| Formula | Space group | Case | Functional | Remark | Result | measured |
|---|---|---|---|---|---|---|
| calcium hydride bromide | P4/nmm, tetragonal | -1% biaxial strain parallel to (001) | SevenNet-l3i5+D3(BJ) (machine-learned potential) | - | energy relative to the unstrained cell 0.965 meV/atom; mean in-plane stress, positive in tension -0.819 GPa | - |
| Sr2SnTiO6 | I4/m | - | DFT-LDA | - | volume 12 Å³/atom | - |
| C16 Zr₂Ni | I4/mcm, tetragonal | +1.6% biaxial strain parallel to (001) | WC | - | density of states within about 0.2 eV of the Fermi level 1.161 states/eV per atom | - |
| SnSiO4 | P2 | - | SevenNet-0 (machine-learned potential) | without LO-TO splitting | highest zone-center phonon 1026 cm-1 | - |
| wurtzite copper(I) chloride | P6₃mc, hexagonal | - | SevenNet-l3i5 (machine-learned potential) | - | bulk modulus 51 GPa | CuCl (cubic ZnS type, F-43m): bulk modulus = 40 GPa (mean cation polyhedral modulus, equals crystal's by symmetry) |
| Ni₃In₂Sb₂ | C2/m, monoclinic | +1.5% biaxial strain parallel to (001) | DFT (PBEsol) | - | volume 18 Å³/atom | - |
| Zn₂SnGeO₆ | R3, rhombohedral | under biaxial strain of +2% in the (0001) plane, other dimensions fixed | DFT (PBE) | doubtful | energy relative to the unstrained cell 10.56 meV/atom | - |
| Fe2BSb | P21 | +0.75% biaxial strain in the (001) plane | r2SCAN meta-GGA | - | density of states within about 0.2 eV of the Fermi level 0.440 states/eV per atom; spin polarisation near the Fermi level -42.89 %; largest spin moment on one atom 2.643 μB | - |
| cerium hexaboride | Pm3̄m, cubic | +1% uniaxial strain parallel to [111] | SevenNet-l3i5 (machine-learned potential) | without LO-TO splitting | highest zone-center phonon 1359 cm-1 | unstrained CeB6 (Pm-3m): highest zone-centre phonon = 1271 cm⁻¹ (single crystal, 300 K, Raman scattering) |
| calcium iodide | Pnnm, orthorhombic | +1.6% uniaxial strain parallel to [010] | DFT (PBEsol) | without LO-TO splitting | highest zone-center phonon 192 cm-1 | - |
| Ge₃Si | P4̄m2, tetragonal | +4.5% [100]/[001] shear strain | vdW-DF | - | lowest optical phonon at the zone centre (negative if imaginary) 84.43 cm⁻¹ | - |
| GeSi5 | C2/m | +1.2% biaxial strain in the (100) plane | DFT (PBEsol) | - | energy relative to the unstrained cell 3.119 meV/atom; mean in-plane stress, positive in tension 2.043 GPa | - |
| clinopyroxene MgGeO3 | C2/c | +2.4% uniaxial strain along [001] | rigid-ion Morse (force field) | - | volume 12 Å³/atom | unstrained MgGeO3 (C2/c): volume = 10.88 Å³/atom (293 K, diffraction) |
| YInN₂ | P4/mmm, tetragonal | - | DFT (PBE) | - | volume 14 Å³/atom | - |
| PtMoSe2Te2 | P3m1 | - | r2SCAN+D3(BJ) | - | formation energy -0.2 eV/atom | - |
| InBN2 | R3m | - | DFT (PBEsol) | doubtful: the cell is unstable against strain in DFT | elastic constant C11 -88.28 GPa; elastic constant C12 449.0 GPa; elastic constant C13 113.4 GPa; elastic constant C33 543.4 GPa; elastic constant C44 55.71 GPa | - |
| Na₁₀EuSn₁₂ | I4̄3m, cubic | - | PBE+U | - | largest spin moment on one atom 6.730 μB | - |
| In₂GaAlSe₆ | - | nanosheet | GLLB-SC | - | hole mass (harmonic mean over directions) 0.512 m_e | - |
| La₂GaAlS₆ | C2/m, monoclinic | - | MACE-MPA-0 (machine-learned potential) | - | formation energy -1.4 eV/atom | - |
| SnGe₃ | Cmcm, orthorhombic | - | PET-OMat-S (machine-learned potential) | - | volume 27 Å³/atom | - |
| LuOH | Fddd, orthorhombic | at 9 gigapascals | DFT (PBE) | - | lattice constant b 8.126 Å; lattice constant c 10.27 Å; density 8.591 g/cm³; mean distance to the nearest neighbour 2.101 Å; mean distance from the Lu site to its 6 nearest neighbours 2.139 Å | - |
| GeSi₂O₆ | C2, monoclinic | +2% uniaxial strain parallel to [001] | DFT (PBE) | - | longest distance from Ge to its first shell of neighbours 1.758 Å; mean transverse strain -0.398 % | - |
| ScGe2SbTe5 | P3m1 | +0.75% biaxial strain in the (0001) plane | HSE03 | - | computed smallest direct gap 0.580 eV | - |
| Cu₃In₂GaO₆ | P3̄m1, trigonal | - | PBEsol+U | without LO-TO splitting | highest zone-center phonon 719 cm-1 | - |